Computed values

| Compound | Symmetry | System | Method | Remark | ΔEf [eV/atom] | experimental value |
|---|---|---|---|---|---|---|
| diphosphorus triselenide (P₂Se₃) | No. 14 | - | PBE+D3(BJ) | - | 0.1 | - |
| Zr₂Hf₂S₃Se₅ | - | freestanding sheet | DFT (LDA) | doubtful: it includes the strain energy of another functional's geometry | -1.5 | - |
| PtHfSi | No. 62 | - | TPSS | doubtful: it includes the strain energy of another functional's geometry | -1.1 | - |
| Ni₃Pd₃Mn₂ | No. 99 | - | DFT (LDA) | doubtful: it includes the strain energy of another functional's geometry | 0.0 | - |
| Pt₄S₇Te | No. 160 | - | MACE-MPA-0 (machine-learned potential) | - | -0.3 | - |
| Ga₄VHf | No. 47 | - | DFT (LDA) | doubtful: it includes the strain energy of another functional's geometry | -0.1 | - |
| Ti₂N₂O | No. 36 | - | DFT-PBEsol | doubtful: it includes the strain energy of another functional's geometry | -1.8 | - |
| Si3Ge2Sn | P3m1 | - | r2SCAN+rVV10 | doubtful: it includes the strain energy of another functional's geometry | 0.1 | - |
| TaPtS4 | P2/m | - | optB86b-vdW | doubtful: it includes the strain energy of another functional's geometry | -0.7 | - |
| ZnCdSe₂ | No. 115 | - | DFT-PBEsol | - | -0.6 | - |
| cubic barium titanate | No. 221 | - | DFT-PBE | - | -3.1 | BaTiO3 (P4mm): formation enthalpy = -1660 kJ/mol (298 K, Barin's thermochemical tables) |
| VTaZrSc | No. 25 | - | SCAN | doubtful: it includes the strain energy of another functional's geometry | 0.3 | - |
| In2Te5 | I4/m | - | DFT-PBEsol | - | -0.2 | In2Te5 (phase not stated): formation enthalpy = -175.3 kJ/mol (298.15 K) |
| Sn₅S₂Se₂Te | No. 166 | - | PET-OMat-S (machine-learned potential) | - | -0.4 | - |
| CrZr₂Si₆ | No. 21 | - | r2SCAN+rVV10 | doubtful: it includes the strain energy of another functional's geometry | -0.3 | - |
| TiSnN₂ | No. 166 | - | DFT-PBE | - | -0.4 | - |